HSE predicts that monoclinic SrSbBr (C2/m) has a calculated energy gap of 0.00 eV.
HSE gives cerussite (PbCO3) (Pnma) a calculated energy gap of 4.51 eV. When it is measured, the band gap is 4.4 eV.
r²SCAN+rVV10 gives monoclinic LiInGe2O6 (C2/c) a calculated energy gap of 3.21 eV.
DD-RSH-CAM with spin-orbit coupling predicts that tetragonal AgZn2AlSe4 (I-42m) has a calculated energy gap of 2.79 eV.
HSE predicts that LaHf2F11 (Ibam) has a calculated energy gap of 9.05 eV.
r²SCANh predicts that tetragonal YAgTe2 (P-42_1m) has a calculated energy gap of 1.60 eV.
r²SCAN+U gives monoclinic Zn2CoTeO6 (C2/c) a calculated energy gap of 1.72 eV.
HSE predicts that orthorhombic LiInS2 (Pna2_1) has a calculated energy gap of 3.36 eV. In experiments on it, the band gap is 3.57 eV (298 K).
HSE gives CuPt-ordered InGaP2 (R3m) a calculated energy gap of 1.48 eV. In the lab, InGaP2 (R3m) shows a band gap of 1.85 eV (CuPt-ordered, 298 K, ordered alloy, smallest gap observed).
DD-r²SCANH with spin-orbit coupling gives tetragonal MgSb2O6 (P4_2/mnm) a calculated energy gap of 4.49 eV. Experimentally, MgSb2O6 (P42/mnm) has an optical gap of 4.3 eV (powder, optical).
HSE predicts that orthorhombic CuGeAsTe (Pca2_1) has a calculated energy gap of 0.39 eV.
DD-r²SCANH with spin-orbit coupling gives tetragonal SrHfN2 (P4/nmm) a calculated energy gap of 2.95 eV.
HSE predicts that tetragonal CuAlGeS4 (I-4) has a calculated energy gap of 2.94 eV.
HSE gives orthorhombic TiO(SO4) (Pnma) a calculated energy gap of 3.71 eV.
DD-RSH-CAM with spin-orbit coupling gives ZnTe (F-43m) a calculated energy gap of 2.32 eV. As measured, it has a band gap of 2.3 eV (zincblende).
r²SCANh gives PbSb2O6-type SrSb2O6 (P-31m) a calculated energy gap of 4.73 eV. Experimentally, SrSb2O6 (P-31m) has a band gap of 5.0 eV (powder, optical).